First-principles data

- wurtzite ZnTe (P6<sub>3</sub>mc, no. 186), (10-10) slab, 14.8 Å thin film: HSE06@PBE calculated band gap 2.5 eV; vs experimental value: ZnTe (P63mc): band gap = 2.3 eV (nanostructure, micro-photoluminescence of single nanowires at room temperature)
- AuAgTe4 (P2/c), Mn substituting for Ag, 1 in 4: r2SCAN+rVV10 (remark: doubtful: this method may have relaxed the cell to another structure than the given one) substitution energy -0.2 eV